Task: estimate the PET-OMat-S (machine-learned potential) result for rhombohedral NaNCO in R3m (P = 8 GPa).
Answer: mean atomic volume 12.0 A^3/atom
As measured, NaNCO (R3m) at ambient pressure has a volume of 13.93 Å³/atom (diffraction).

Q: What does r2SCAN give for layered alpha-lithium aluminum oxide (+1.12% [0001]/[1-100] shear strain)?
A: The calculated minimum direct band gap is 7.538 eV.

Task: estimate the PET-MAD-S 1.6 (machine-learned potential) result for zinc-blende InP in F-43m (at 4 GPa).
Answer: orientation-averaged phonon thermal conductivity at room temperature 60.63 W/m·K and average κL at room temperature (isotopically pure) 61.25 W/m·K
Measurements on InP (zincblende, F-43m) at ambient pressure find a thermal conductivity of 70 W/(m K) (298 K).

Task: estimate the LDA result for WC-type tantalum carbide.
Answer: D(E) averaged from about 0.2 eV below to about 0.2 eV above EF 0.803 states/eV per atom and Fermi velocity averaged over the Fermi surface 3.772 10⁵ m/s

Q: What does HSE06@PBE give for zinc oxide (ZnO) (-1% biaxial strain parallel to (0001))?
A: The calculated energy band gap is 2.58 eV.
Measurements on unstrained ZnO (wurtzite, P63mc) find a band gap of 3.37 eV.

Task: estimate the PBEsol result for CaMg2As2 in P-3m1.
Answer: mass density 3.452 g/cm³, average nearest-neighbor distance 2.722 angstrom, length of lattice vector a 4.338 angstrom, c-axis lattice parameter 7.041 angstrom and mean Mg-site bond distance (CN = 4) 2.663 angstrom
As measured, CaMg2As2 (P-3m1) has a density of 3.4 g/cm³ (Al2CaSi2 type, X-ray density) and a = 4.34, c = 7.13 Å (Al2CaSi2 type, X-ray diffraction).

Q: What does PBE+D3 give for NaCl-type barium sulfide (+1% biaxial (001) strain at constant perpendicular cell length) (remark: doubtful)?
A: The average electron effective mass is 0.41 mₑ.

Q: What does PBE give for B2 MgSc in Pm-3m?
A: The D(E) averaged from about 0.2 eV below to about 0.2 eV above EF is 1.239 states/eV per atom and the Fermi velocity averaged over the Fermi surface is 3.198 10⁵ m/s.

Task: estimate the r2SCAN result for cubic RuWMo2 in Fm-3m.
Answer: elastic-constant Debye temperature TD 381.4 K

Q: What does PBEsol give for orthorhombic Al3PSb2 in Imm2 (at the lattice parameters of Ga3PSb2)?
A: The calculated energy band gap is 0.71 eV.

Task: estimate the PBE result for cadmium telluride (CdTe).
Answer: mean atomic volume 36.8 A^3/atom
As measured, it has a volume of 34.01 Å³/atom (diffraction).

Task: estimate the PBEsol result for cubic potassium bismuthide.
Answer: mass density 3.467 g/cm³, average nearest-neighbor distance 3.702 angstrom, length of lattice vector a 8.551 angstrom and mean Bi-site bond distance (CN = 8) 3.702 angstrom
As measured, it has a = 8.805 Å (powder X-ray diffraction). As measured, K3Bi (hexagonal, P63/mmc) has a density of 2.98 g/cm³ (calculated density).

Q: What does PBEsol give for tetragonal LiBeAs in P4/nmm (at the lattice parameters of LiBeP)?
A: The average nearest-neighbor distance is 2.353 angstrom and the mean As-site bond distance (CN = 4) is 2.270 angstrom.

Q: What does r2SCAN give for orthorhombic NbIr in Pmma?
A: The calculated energy band gap is 0.00 eV.
Measurements on NbIr (phase not stated) find a band gap of 0 eV (a metal, no gap).

Q: What does PBEsol give for MgCu2-type SrAl2 in Fd-3m?
A: The electron-phonon mass enhancement parameter λ is 0.412 and the conduction-electron mean free path at room temperature is 7.807 nm.

Task: estimate the Stillinger-Weber (force field) result for Hg4Te3Se in P-43m.
Answer: vt (polycrystal) 1.368 km s⁻¹ and elastic-constant Debye temperature TD 143.8 K